DFT results

- NaOH in Pbcm, +0.75% biaxial strain in the (010) plane: HSE06@PBE theoretical direct band gap 5.165 eV
- Mn₂BaAs₂O₁₀ in #70: PBE+U largest local magnetic moment (spin contribution) 3.690 μ_B
- Y₂S₂Se in #164: PBE+D3(BJ) theoretical E_g 1.5 eV
- Hf₂N₂O in #8, +2.25% shear strain between [010] and [100]: PBEsol mean nearest-neighbor separation 2.095 angstrom, min. Hf–1NN distance 2.031 angstrom, distance from hafnium to the furthest atom in its first coordination sphere 2.664 angstrom
- ordered GeS₀.₆Te₀.₄ in #139: LDA heat of formation -0.2 eV per atom
- SnGeS4 in P-3m1: rev-vdW-DF2 volume per atom 21 Å3/atom
- AlNi₆Co in #123: PET-OMat-S (machine-learned potential) heat of formation -0.2 eV per atom
- AlBN₂ in #156, at 3 GPa: PBE+D3(BJ) (V − V_0)/V_0 -6.989 %
- rock-salt TlBr in Fm-3m: GW (G₀W₀@PBE) theoretical E_g 3.6 eV [experiment: TlBr (CsCl type, Pm-3m): band gap 2.68 eV (indirect)]
- Sn2HgSeTe2 in P3m1: PBE electronic density of states near the Fermi level (within about 0.2 eV) 0.411 states/eV per atom, elastic constant C11 51.01 GPa, elastic constant C12 38.58 GPa, elastic constant C13 32.54 GPa, elastic constant C33 57.09 GPa, elastic constant C44 -10.52 GPa
- half-Heusler NiScSb: PBEsol (remark: doubtful: the gap is so narrow that the bands may be inverted) average electron effective mass 0.81 m0
- W2Mo2S5Se3 in P3m1: PBE+D3(BJ) cell length a 3.198 angstrom, c-axis lattice parameter 24.68 angstrom, ρ 7.269 g/cm3, mean nearest-neighbor separation 2.448 angstrom, min. S–1NN distance 2.409 angstrom, distance from sulfur to the furthest atom in its first coordination sphere 2.411 angstrom
- NaLiSbNbS₆ in #146, +3% uniaxial strain along [0001]: PBE volume per atom 26 Å3/atom
- MoSe₂, sheet: HSE06@PBE (remark: doubtful: the step to a band edge, which was taken from another method's bands, may not hold here) theoretical direct band gap 2.195 eV
- ordered Mg₀.₆Zn₀.₄O in #71: PBE+D3 (remark: doubtful: it includes the strain energy of another functional's geometry) heat of formation -2.2 eV per atom
- PbF₂ in #225, -3% biaxial strain in the (111) plane: PBEsol frequency of the lowest Γ-point optical mode (negative values denote imaginary frequencies) 109.5 1/cm, orientationally averaged electronic relative permittivity ε_r,∞ 3.433, long-wavelength index of refraction (isotropic average) 1.853, refractive index difference n_e − n_o -0.011 [experiment: unstrained PbF2 (cubic, Fm-3m): refractive index 1.7649 (single crystal, at 600 nm); unstrained PbF2 (fluorite, Fm-3m): electronic permittivity 2.9 (approximate value)]
- ordered RuGe₀.₂₅Sn₀.₇₅ in #146: PBE volume per atom 17 Å3/atom
- Mg₂PBr, sheet: LAK (remark: doubtful) electron affinity 3.3 eV
- Ir2GeSi2 in I4/mmm, +1.5% biaxial strain in the (001) plane: PBEsol volume per atom 16 Å3/atom
- BiAgS₂ in #166, +3.6% uniaxial strain along [11-20]: CHGNet 0.3.0+D3(BJ) (machine-learned potential) volume per atom 21 Å3/atom [experiment: unstrained BiAgS2 (P-3m1): volume 22.79 Å³/atom (diffraction)]
- ordered Ta₀.₅Nb₀.₅Ir in #123, +1.6% biaxial strain in the (001) plane, other dimensions held: MACE-MPA-0 (machine-learned potential) elastic strain energy 14.82 meV/atom, average of the two in-plane principal stresses (tension taken as positive) 8.864 GPa
- NbAlO₄ in #65: LDA (VWN) theoretical E_g 1.4 eV
- Ni₉NbTaTi in #99: MACE-MPA-0 (machine-learned potential) frequency of the lowest Γ-point optical mode (negative values denote imaginary frequencies) 77.43 1/cm
- Pt₂SrAs₂ in #129, +1.5% biaxial strain in the (001) plane: PBEsol theoretical E_g 0.0 eV [experiment: unstrained Pt2SrAs2 (CaBe2Ge2 type, P4/nmm): band gap 0 eV (a metal, no gap)]